First-principles data

With SevenNet-l3i5+D3(BJ) (machine-learned potential), we obtain for TaNbO5 (No. 25) (-1% biaxial strain in the (001) plane) a V/N of 12.5 Å³/atom.
Calculations on ZrCo6Ge3Si3 (No. 187) with LDA yield a V/N of 11.9 Å³/atom.
With PBE+U, we obtain for LiDyCrO4 (No. 59) a V/N of 11.3 Å³/atom.
With PET-MAD-S 1.6 (machine-learned potential), we obtain for SbCoS3 (No. 99) (at 2.5 GPa) a V/N of 18.7 Å³/atom.
Calculations on Pt2Si (No. 139) (-1% biaxial strain in the (001) plane) with PBE yield a V/N of 15.7 Å³/atom. When unstrained Pt2Si (I4/mmm) is measured, the volume is 15.49 Å³/atom (diffraction).
With PBEsol, we obtain for CuGaCd (Pmmm) a V/N of 17.5 Å³/atom.
With PBE, we obtain for ilmenite-type MnSnO3 (R-3) a V/N of 12.4 Å³/atom. In experiments on MnSnO3 (R-3), the volume is 12.02 Å³/atom (diffraction).
With EAM (force field), we obtain for FeCo3Ni (No. 8) (-2.25% biaxial strain in the (001) plane) a V/N of 10.9 Å³/atom.
Calculations on TiRuNiAl (No. 99) with PBEsol yield a V/N of 13.1 Å³/atom.
With PBE+D3(BJ), we obtain for PtSeTe (P3m1) (P3m1 order with 75% unlike pairs) a V/N of 21.8 Å³/atom.
Calculations on Ca2TiSnO6 (No. 87) with rigid-ion Morse (force field) yield a V/N of 11.9 Å³/atom.
Calculations on K2Bi4S7 (No. 15) with r2SCAN yield a V/N of 29.3 Å³/atom.
Calculations on SrYbMg4Sb4 (No. 10) with PBEsol+U yield a V/N of 28.6 Å³/atom.
With vdW-DF-cx, we obtain for InGaS2 (No. 160) a V/N of 24.1 Å³/atom.
Calculations on In2GaP3 (No. 44) (-0.8% uniaxial strain along [001]) with PET-OMat-S (machine-learned potential) yield a V/N of 24.4 Å³/atom.
With SCAN, we obtain for TiCoCuAl (P4mm) a V/N of 12.6 Å³/atom.
With r2SCAN, we obtain for potarite (PdHg) a V/N of 17.7 Å³/atom. In experiments on PdHg (P4/mmm), the volume is 16.95 Å³/atom (diffraction).
Calculations on Cd2SSe (No. 156) with CHGNet 0.3.0 (machine-learned potential) yield a V/N of 28.0 Å³/atom.
Calculations on NbS2 (No. 164) with vdW-DF-C09 yield a V/N of 18.4 Å³/atom.
Calculations on MgZnO2 (P-4m2) (at 15 GPa) with PBE+D3(BJ)-ATM yield a V/N of 10.2 Å³/atom.
With MACE-MPA-0 (machine-learned potential), we obtain for Fe7Co5Ni2 (No. 10) (+2% uniaxial strain along [001]) a V/N of 11.7 Å³/atom.
Calculations on Ga4P2AsSb (No. 6) with r2SCAN yield a V/N of 22.9 Å³/atom.
With SevenNet-0 (machine-learned potential), we obtain for Bi4AsO4Br (No. 12) a V/N of 19.6 Å³/atom.
With SevenNet-l3i5+D3(BJ) (machine-learned potential), we obtain for LaLuO3 (No. 156) (+0.8% uniaxial strain along [0001]) a V/N of 14.4 Å³/atom.
Calculations on Pb2STe (No. 25) (+3% biaxial strain in the (100) plane) with MACE-MPA-0 (machine-learned potential) yield a V/N of 33.8 Å³/atom.
With PBE, we obtain for TiTa (Cmmm) a V/N of 17.7 Å³/atom.
Calculations on Li2SrTa2O7 (I4/mmm) with MACE-MPA-0+D3(BJ) (machine-learned potential) yield a V/N of 12.0 Å³/atom. When it is measured, the volume is 11.83 Å³/atom (diffraction).
With PBE, we obtain for Nb3VC3Si (P3m1) (-1% uniaxial strain along [1-100]) a V/N of 12.0 Å³/atom.
With PBE, we obtain for ST12 Ge a V/N of 22.2 Å³/atom. In experiments on it, the volume is 20.45 Å³/atom (diffraction).
Calculations on KNaGeF6 (F-43m) (-1.5% biaxial strain in the (001) plane) with PET-MAD-S 1.6+D3(BJ) (machine-learned potential) yield a V/N of 14.2 Å³/atom.
Calculations on V6GaSn4 (No. 166) with PBE yield a V/N of 17.9 Å³/atom.
Calculations on Ca2Mg2OF6 (No. 59) (+1% biaxial strain in the (001) plane) with PBEsol yield a V/N of 12.5 Å³/atom.